With DFT (PBEsol), we obtain for Rb substituting for Ba in BaIn4Ga3 (P4/mmm) (1 in 4) a N(E) within ~0.4 eV of EF of 0.321 states/eV per atom.
Calculations on O-site N (NO) in Mg2HfO4 (Fd-3m) (with 12.5% nitrogen) with r2SCAN meta-GGA yield a net μ_spin per cell of 1 μB.
With DFT (PBEsol), we obtain for MgSc2VO6 (P1) a largest on-site spin moment of 0.770 μB.
Calculations on In-site Cd (CdIn) (site 3 of 3) in In5Al2As7 (I-4m2) (on 1 of 10 sublattice sites) with r2SCAN meta-GGA yield a substitution energy of 1.1 eV.
With HSE06 hybrid DFT, we obtain for the (11-20) surface of HfTi3As2P2 (P3m1) (5.3 Å thick) (remark: doubtful: it includes the strain energy of another functional's geometry) a surface energy per unit area of 1.7 J/m².
Calculations on the (001) surface of Tl2TiCl2Br4 (C2/m) (11.7 Å film) with r²SCAN+rVV10+SOC (remark: doubtful: it includes the strain energy of another functional's geometry) yield a surface energy per unit area of 0.1 J/m².
Calculations on barium disilicide (BaSi2) (P6/mmm) with r2SCAN meta-GGA yield an a of 4.118 Å, a c lattice constant of 5.116 Å, a volumetric mass density of 4.277 g/cc, a mean nearest-neighbour (NN) spacing of 2.749 Å and a minimum distance between any two atoms of 2.378 Å. Measurements on it find a = 4.39, c = 4.83 Å (diffraction). Measurements on BaSi2 (orthorhombic BaSi2 type, Pnma) find a density of 3.68 g/cm³.
Calculations on the (100) surface of ZrPS (P4/nmm) (8.9 Å thick) with mBEEF yield a calculated VBM–CBM gap of 0.0 eV.